According to HSE12s, Ba2PdAg3Ga4 (P-4m2) has a volume per atom of 23.5 Å^3/atom.
According to r2SCAN meta-GGA, ordered YAs₀.₂₅Sb₀.₇₅ (Cmmm) has a volume per atom of 28.6 Å^3/atom.
At the DFT (PBEsol) level, Ti2CoMg (F-43m) shows a theoretical density of 5.016 g/cc, a mean nearest-neighbor separation of 2.680 Å, an a-axis length of 6.188 Å and an average Ti-site bond length (8 nearest neighbors) of 2.680 Å.
According to CHGNet 0.3.0 (machine-learned potential), Co1 Pu2 (P6̄2m) ((0001) in-plane biaxial strain of +2.4%) has a volume per atom of 21.1 Å^3/atom.
According to vdW-DF-C09, Ag1 Al1 Ge1 S4 (I4̄) (-1% strain applied along the [001] axis) has a calculated E_gap of 2.10 eV.
At the HSE06 hybrid DFT level, S1 Sc5 Ta4 (I4/mmm) shows a calculated E_gap of 0.00 eV.
At the HSE06+D3 level, C₆HF₂N₃O₆ (C2) shows a theoretical density of 1.809 g/cc, a mean nearest-neighbor separation of 1.252 Å, an a-axis length of 9.658 Å, a cell parameter along the b axis of 7.966 Å, a lattice parameter c of 5.984 Å and a β angle of the conventional unit cell of 96.58 degrees.
According to r2SCAN meta-GGA, Cs2UO4 (I4/mmm) has an ε(0) of 11.9.
At the r2SCAN meta-GGA level, Au1 Co1 In6 Ni1 Pd1 (Pm) ((001) in-plane biaxial strain of -1.5%) shows a largest In–ligand distance in the first coordination shell of 3.516 Å and a strain component in the direction normal to (001) of 1.556 %.
At the AM05 level, Hf3 N6 V1 Zr2 (P3m1) ((0001) in-plane biaxial strain of +2%) shows an average DOS within approximately ±0.4 eV of the Fermi level of 0.451 states/eV per atom.
According to PET-MAD-S 1.6 (machine-learned potential), Au2PSe (R-3m) has a volume per atom of 18.7 Å^3/atom.
At the r2SCAN meta-GGA level, Co2 P2 Ti1 (I4/mmm) shows a magnetic moment per atom of 0.26 μB per atom.
At the r2SCAN meta-GGA level, Al4 Ga1 P4 Sb1 (R3m) shows a calculated smallest valence-to-conduction band gap at the same k-point of 0.499 eV.
At the DFT-LDA level, Co1 Cu1 S2 Y4 (Amm2) shows an average DOS within approximately ±0.2 eV of the Fermi level of 0.640 states/eV per atom.
At the DFT (PBEsol) level, scheelite-type ScVO₄ shows a volume per atom of 10.3 Å^3/atom. When ScVO4 (I41/amd) is measured, the volume is 11.79 Å³/atom (296 K, diffraction).
According to r2SCAN meta-GGA, Co1 Ge1 Mn1 Rh1 (F4̄3m) has a volume per atom of 12.8 Å^3/atom.
At the PET-MAD-S 1.6 (machine-learned potential) level, Zn2Cd3SeTe4 (Cm) shows a VRH shear modulus G of 17.14 GPa, a Hill-averaged Young's modulus of 45.37 GPa, a Poisson's ratio ν_H in the Hill approximation of 0.324, an isotropic aggregate V_P of 3.412 km s⁻¹, a v_t (polycrystal) of 1.742 km s⁻¹ and a θ_D^el of 184.8 K.
According to SevenNet-0 (machine-learned potential), Be4 Cd1 Te5 (P3m1) has an E_f of -0.36 eV per atom.
According to DFT (PBEsol), Fe2 Nb1 Pd8 (C2/m) has a magnetic moment per atom of 0.63 μB per atom.
According to r2SCAN meta-GGA, Hf (Pm-3n) has an average DOS within approximately ±0.2 eV of the Fermi level of 2.317 states/eV per atom.
At the MACE-MPA-0 (machine-learned potential) level, ScCrO4 (Cmcm) shows a bulk modulus B_0 of 85 GPa.
At the WC level, Cu1 La1 O1 P1 (R3̄m) (remark: doubtful: it includes the strain energy of another functional's geometry) shows an E_f of -1.80 eV per atom.
At the DD-RSH-CAM level, K2TeCl4I2 (I4/mmm) shows a calculated E_gap of 2.95 eV.
At the DFT (PBEsol) level, Fe4 Ni1 (I4/m) shows a calculated E_gap of 0.00 eV.
According to PET-OMat-S (machine-learned potential), Ti3Mo2C2N3 (R3m) has an E_f of -0.88 eV per atom.
According to DFT (PBEsol), Zr2Ir3CuSi4 (P-4m2) (+2% biaxial strain in the (001) plane) (remark: doubtful) has an E_strained − E_unstrained of 4.235 meV per atom.
At the PET-OMat-S (machine-learned potential) level, Al4 Co1 Nb2 (Cm) shows a bulk modulus B_0 of 125 GPa.
According to DFT (PBEsol), N1 Sn1 Y2 (P6₃/mmc) (remark: without LO-TO splitting) has a highest phonon wavenumber at q = 0 (without LO–TO splitting) of 410 cm⁻¹.
At the MACE-MPA-0+D3(BJ) (machine-learned potential) level, CdHg2Zn2Se5 (R3m) shows a bulk modulus B_0 of 51 GPa.
At the DFT (PBEsol) level, Ba2TiBiSe6 (R-3) (remark: doubtful: the average over energy may be far from the value at the Fermi level itself, and can even change the other way) shows an average DOS within approximately ±0.2 eV of the Fermi level of 0.570 states/eV per atom.
At the DFT (PBEsol) level, C6 N6 Na2 Pt1 (P3̄1m) shows a calculated smallest valence-to-conduction band gap at the same k-point of 5.697 eV.
According to WC, Sc4CoPt2Pd (R-3m) has a calculated E_gap of 0.00 eV.